AlB2-type ScB2: calculated and measured properties

Formation energy. Calculations give -0.899 eV/atom with rev-vdW-DF2, -0.894 eV/atom with PBEsol, -0.801 eV/atom with rVV10, -0.843 eV/atom with PBE, -0.88 eV/atom with AM05, -0.935 eV/atom with PET-MAD-S 1.6 (machine-learned potential), -0.938 eV/atom with r2SCAN+D3, -0.859 eV/atom with MACE-MPA-0 (machine-learned potential), -0.903 eV/atom with r2SCAN, -0.811 eV/atom with BLYP, -0.865 eV/atom with B3LYP, -0.922 eV/atom with LDA, -0.894 eV/atom with HSE06 and -0.894 eV/atom with WC. In the lab it is -307 kJ/mol, or -1.06 eV/atom (formation enthalpy, 298 K, solute-solvent drop calorimetry) and -63.3 kcal/mol, or -0.915 eV/atom (formation enthalpy, 298 K).

Volume. Calculations give 9.969 Å³/atom with HSE06, 9.567 Å³/atom with LDA, 10.03 Å³/atom with OFR2, 10.06 Å³/atom with PET-OMat-S (machine-learned potential), 9.903 Å³/atom with HISS, 9.916 Å³/atom with r2SCAN+D3(BJ), 9.96 Å³/atom with PBE0, 10.17 Å³/atom with revPBE, 9.936 Å³/atom with rev-vdW-DF2, 10.08 Å³/atom with SevenNet-0 (machine-learned potential), 9.83 Å³/atom with PBEsol, 10.04 Å³/atom with PBE, 10.05 Å³/atom with r2SCAN and 9.985 Å³/atom with SCAN. Experiment gives 10.08 Å³/atom (diffraction).

Lattice constant a. Calculations give 3.127 Å with PBEsol, 3.143 Å with PBE, 3.134 Å with HSE06, 3.131 Å with vdW-DF3-opt2, 3.139 Å with BEEF-vdW, 3.143 Å with r2SCAN, 3.143 Å with rVV10, 3.135 Å with PBE0, 3.114 Å with PBE+D3, 3.102 Å with revPBE+D3, 3.162 Å with RPBE, 3.143 Å with B3LYP, 3.099 Å with LDA and 3.13 Å with r2SCAN+D3. In the lab it is 3.146 Å (AlB2 type), 3.142 Å (single crystal, 213 K, single-crystal X-ray diffraction), 3.15 Å (diffraction) and 3.148 Å (AlB2 type, X-ray powder diffraction).